DFT results

With DFT (PBEsol), we obtain for monoclinic tin dioxide (space group C2/m, no. 12) a theoretical lowest direct bandgap of 1.490 eV. Experimentally, SnO2 (rutile, P42/mnm) has a band gap of 3.8 eV (powder, UV-vis-NIR diffuse reflectance).
Calculations on FeSi-type RuSi (space group P213) (+2.4% uniaxial strain along [110]) with N12-SX yield a theoretical lowest direct bandgap of 0.898 eV. In experiments on unstrained RuSi (P213), the band gap is 0.26 eV (electrical transport).
Calculations on monoclinic HfZrSn2O8 (space group Pm, no. 6) with hybrid DFT (HSE06) yield a theoretical lowest direct bandgap of 4.606 eV.
With HSE06+D3(BJ), we obtain for monoclinic C2ZnN2Se2 (space group C2/m, no. 12) (P = 0.5 GPa) a theoretical lowest direct bandgap of 3.004 eV.
Calculations on monoclinic C24H14N2O2S2 (space group P21/c, no. 14) with r2SCAN+D3(BJ) yield a theoretical lowest direct bandgap of 1.004 eV. Measurements on C24H14N2O2S2 (P21/c) find an optical gap of 1.8 eV (film, UV-Vis absorption).
With DD-r2SCANH, we obtain for cubic KLi3Ta4O12 (space group Im-3, no. 204) a theoretical lowest direct bandgap of 5.000 eV.
Calculations on monoclinic AsS3F (space group Pc, no. 7) (constrained to the PS3F lattice) with r2SCANh yield a theoretical lowest direct bandgap of 2.534 eV.
With hybrid DFT (HSE06), we obtain for monoclinic Ag2ZnGa2S5 (space group Cm, no. 8) (constrained to the Ag2ZnIn2S5 lattice) a theoretical lowest direct bandgap of 1.367 eV.
Calculations on tetragonal Li2MgSiS4 (space group I-4, no. 82) (biaxially strained by -2% in the (001) plane) with DFT (r2SCAN) yield a theoretical lowest direct bandgap of 4.151 eV.
With hybrid DFT (HSE06), we obtain for rhombohedral In2MoWN6 (space group R3, no. 146) a theoretical lowest direct bandgap of 2.774 eV, a hole conductivity effective mass (directional harmonic mean) of 0.853 m₀ and a median optical transition energy E_med of 4.925 eV.
With hybrid DFT (HSE06), we obtain for Rb2Na2Pb4SbAs3 (space group Cm) (+2% biaxial strain in the (001) plane) a theoretical lowest direct bandgap of 0.891 eV, a hole conductivity effective mass (directional harmonic mean) of 0.385 m₀, a strain energy per atom of 3.453 meV per atom and an average in-plane stress (σxx + σyy)/2 (tensile > 0) of 0.792 GPa.
With hybrid DFT (HSE06), we obtain for monoclinic BaHfS4 (space group C2/c, no. 15) a theoretical lowest direct bandgap of 2.946 eV and a hole conductivity effective mass (directional harmonic mean) of 1.138 m₀.